DFT results

[DFT (PBEsol)] Ta2AlC MAX phase [P63/mmc]: formation energy = -0.58 eV per atom
[r²SCAN+rVV10] Bi3 In1 Te4 [Pm]: formation energy = -0.25 eV per atom
[r2SCAN meta-GGA] W15CoRu48 [Fmm2]: formation energy = -0.04 eV per atom
[r2SCAN meta-GGA] NdCrO4 [I41/amd]: formation energy = -2.79 eV per atom
[r²SCANh] Ba7 Cd1 O32 Sn12 [Cm]: formation energy = -2.18 eV per atom
[r²SCAN+rVV10] Se3 Te1 Y4 [P63/mmc]: formation energy = -1.94 eV per atom
[r2SCAN meta-GGA] Co1 Fe1 Mn1 Ni1 [F-43m]: formation energy = -0.20 eV per atom
[r2SCAN meta-GGA] LiIrSn4 [I4/mcm]: formation energy = -0.28 eV per atom
[r2SCAN meta-GGA] Au1 Li1 Mg1 [P3m1]: formation energy = -0.52 eV per atom
[r2SCAN meta-GGA] Heusler Ni2TiGa [Fm-3m]: formation energy = -0.56 eV per atom; vs experiment: formation enthalpy = -170 kJ/mol (298 K, direct reaction calorimetry)
[r²SCAN+rVV10] Al1 Ga1 Te3 [Cc]: formation energy = -0.45 eV per atom
[r2SCAN meta-GGA] CuZn2AlSe4 [I-4]: formation energy = -0.80 eV per atom
[HSE06 hybrid DFT] lithium metagermanate (Li2GeO3) [Cmc21]: formation energy = -2.04 eV per atom
[r²SCAN+rVV10] K6MnTe4 [P63mc]: formation energy = -1.16 eV per atom
[DFT (PBEsol)] Nb3Sb [Pm-3n]: formation energy = -0.34 eV per atom
[r2SCAN meta-GGA] Sc5 Te4 [I4/m]: formation energy = -1.15 eV per atom
[r2SCAN meta-GGA] barium gallate (BaGa2O4) [P63]: formation energy = -2.45 eV per atom
[HSE06 hybrid DFT] Cs3 O6 Te2 Tl1 [P-3]: formation energy = -1.30 eV per atom
[r2SCAN meta-GGA] Au9 Sn1 [C2/m]: formation energy = 0.01 eV per atom
[r²SCAN+rVV10] B6 Co2 Y5 [R-3m]: formation energy = -0.53 eV per atom
[rev-vdW-DF2] Bi2AsS2 [P-1]: formation energy = -0.10 eV per atom
[r²SCAN+rVV10] Al7 O48 Si16 Y1 [P1]: formation energy = -2.90 eV per atom
[r2SCAN meta-GGA] Cu1 Gd1 Ir1 [Imma]: formation energy = -0.56 eV per atom
[HSE06 hybrid DFT] Ba2 Cu2 Hf1 Se5 [C2/m]: formation energy = -1.49 eV per atom
[r²SCAN+rVV10] O4 Sc3 [Cmmm]: formation energy = -3.59 eV per atom
[r2SCAN meta-GGA] Sc5AsTe5 [Cm]: formation energy = -1.43 eV per atom
[DFT (PBEsol)] rock-salt LaSb [Fm-3m]: formation energy = -1.25 eV per atom; vs experiment: formation enthalpy = -261.1 kJ/mol (300 K, direct-reaction isoperibol calorimetry)
[r²SCAN+rVV10] Cs2 I6 Ta1 [Fm-3m]: formation energy = -1.13 eV per atom
[r²SCANh] Cu16 Ge9 Hg7 S32 [Cm], no spin: formation energy = -0.40 eV per atom
[r²SCAN+rVV10] Bi3 Sb1 Te2 [C2/c]: formation energy = -0.05 eV per atom
[r2SCAN meta-GGA] Ag1 Cd1 Cu1 Ge1 Se4 [I-4]: formation energy = -0.39 eV per atom
[r2SCAN meta-GGA] Ag4 Mg3 Sn1 [P4/mmm]: formation energy = -0.14 eV per atom